Compound, Symmetry, System, Theory, Remark, Computed band gap [eV], experimental value
ordered AlSe0.625S0.375, #156, -, PBEsol+D3(BJ), -, 1.0, -
ordered AlAs0.5Sb0.5, #156, -, PBEsol, -, 0.4, -
Sc8P3I3, #12, -, r2SCAN, -, 0.0, -
BaPbZr2O6, P4/mmm, "-4.5% uniaxial strain along [110], other dimensions held", LDA, -, 3.2, -
SnPb3O4, #107, -, HSE06, -, 1.4, -
Na3CuO3, #136, "biaxial ε_∥ = -1.5%, (110) plane", B3LYP, -, 3.1, -
HfSnO4, #115, -, PW91, -, 2.0, -
MnCoPtNi, Pmmm, -, PBE, -, 0.0, -
NaBrF2, #166, -, AM05, -, 2.6, -
Bi4AsO4Br, #12, at 2 GPa, PBEsol0, -, 1.0, -
Cs2RbF3, #139, -, PBE, -, 5.2, -
B82 Ni2In, -, at 2 GPa, PBE, -, 0.0, -
ReMoO6, P6/mmm, "+3% biaxial strain in the (10-10) plane, other dimensions held", PBE, -, 0.0, -
VReTe4, #187, same cell size and shape as MoReTe4, rev-vdW-DF2, -, 0.0, -
NaBiS2, P4/mmm, at 1 GPa, r2SCAN, -, 0.0, "NaBiS2 (alloy, Fm-3m): band gap 1.4 eV (nanostructure, optical absorption)"
trigonal Se, P3221, "-3.6% biaxial strain in the (10-10) plane, other dimensions held", PBE+D3(BJ), -, 0.3, unstrained Se (P3121): band gap 1.8 eV (0 K)
boron nitride (BN), #216, -, HSE06, -, 5.9, "band gap 6.4 eV (zincblende, 300 K)"
Ba3Ti2SnO9, #123, -, PBE0, -, 4.0, -
Zr2TiC3, #164, -, PW91, -, 0.0, -
gamma-Si3N4, Fd-3m, at 1.5 GPa, HSE06@PBE, -, 4.8, "Si3N4 (cubic spinel, Fd-3m) at ambient pressure: band gap 4.8 eV (powder, soft X-ray absorption and emission spectroscopy)"
Sc2GaAlO6, #8, "ε = -3% along [010], all other strain components zero", HSE06, "doubtful: the k-points may have missed a band edge, or a crossing of bands", 4.7, -
Ti3AlSi2, P63/mmc, -, PBE, -, 0.0, -
Al4TeSeS2, #156, -, HSE06, -, 1.0, -
AgBiAsI, #160, same cell size and shape as AgBiPI, PBE, -, 0.0, -